Calculated properties

Within r2SCAN meta-GGA, BeGeN2 in Pca21 is found to have a volume of 9 Å³ per atom. Within r2SCAN meta-GGA, SrNiSi in P213 is found to have a volume of 21 Å³ per atom. MgCd in R-3m was studied in r2SCAN meta-GGA, where its volume equals 22 Å³ per atom. Experiment gives MgCd (Pmma) a volume of 21.31 Å³/atom (diffraction). cubic Sb4Si3S12 in P23 was studied in r2SCAN meta-GGA, where its volume equals 38 Å³ per atom. Within r²SCAN+rVV10, monoclinic K4MnO3I2 in P2_1/m is found to have a volume of 29 Å³ per atom. tetragonal KCaPt4Si2 in P4/mmm was studied in r2SCAN meta-GGA, where its volume equals 22 Å³ per atom. Within r²SCAN+rVV10, tetragonal Na2CrMoN4 in I-4 is found to have a volume of 14 Å³ per atom. orthorhombic Bi4Se3S3 in Pmn2_1 was studied in r²SCAN+rVV10, where its volume equals 27 Å³ per atom. orthorhombic RbBaCl3 in Pnma was studied in DFT (PBE), where its volume equals 35 Å³ per atom. orthorhombic SnBr2 (tin(II) bromide) in Pmn2_1 was studied in r²SCAN+rVV10, where its volume equals 34 Å³ per atom. Within vdW-DF3-opt2, rhombohedral CaPtO3 in R-3 is found to have a volume of 13 Å³ per atom. In the lab, CaPtO3 (Cmcm) shows a volume of 11.40 Å³/atom (diffraction). Within r2SCAN meta-GGA, monoclinic NaBTeO5 in C2 is found to have a volume of 10 Å³ per atom. Within DFT (PBE), monoclinic CuMnF4 in C2/m is found to have a volume of 13 Å³ per atom. Na4CuO4 in I4/m was studied in r²SCAN+rVV10, where its volume equals 13 Å³ per atom. K2HgAs2 in Pbcn was studied in r2SCAN meta-GGA, where its volume equals 37 Å³ per atom. Cs2LiSbS4 in C2 was studied in DFT (PBE), where its volume equals 35 Å³ per atom. MgV3O6 in R3 was studied in r²SCAN+rVV10, where its volume equals 10 Å³ per atom. orthorhombic Cs3FeO4 in I222 was studied in r²SCAN+U, where its volume equals 39 Å³ per atom. Within r²SCAN+rVV10, rhombohedral BaHAt in R-3m is found to have a volume of 37 Å³ per atom. monoclinic Li3Mn4O8 in C2/m was studied in r2SCAN meta-GGA, where its volume equals 10 Å³ per atom. CsRbO in F-43m was studied in r²SCAN+rVV10, where its volume equals 32 Å³ per atom. cubic MnNi7H2 in Fm-3m was studied in r2SCAN meta-GGA, where its volume equals 9 Å³ per atom. Within r2SCAN meta-GGA, tetragonal ScMg5Au4 in P4/m is found to have a volume of 19 Å³ per atom. Zr5Nb9C4 in P4mm was studied in r2SCAN meta-GGA, where its volume equals 16 Å³ per atom. tetragonal ScVAs in I4/mmm was studied in r2SCAN meta-GGA, where its volume equals 16 Å³ per atom. Li2Ni3VO8 in R3m was studied in r2SCAN meta-GGA, where its volume equals 9 Å³ per atom. Within r2SCAN meta-GGA, monoclinic Li5Cu10Al2Si3 in C2/m is found to have a volume of 12 Å³ per atom. tetragonal RbKNb2O6 in P4mm was studied in r2SCAN meta-GGA, where its volume equals 13 Å³ per atom. triclinic Sr3(VO)2(AsO4)4 in P1 was studied in r²SCAN+U, where its volume equals 13 Å³ per atom. Within r2SCAN meta-GGA, Gd2ReO5 in P4/n is found to have a volume of 13 Å³ per atom. Measurements on it find a volume of 13.13 Å³/atom (diffraction). tetragonal Cr2AsO6 in P4_2/mnm was studied in r²SCAN+U, where its volume equals 9 Å³ per atom. Within r²SCAN+U, LiLa2MnO6 in Fm-3m is found to have a volume of 11 Å³ per atom.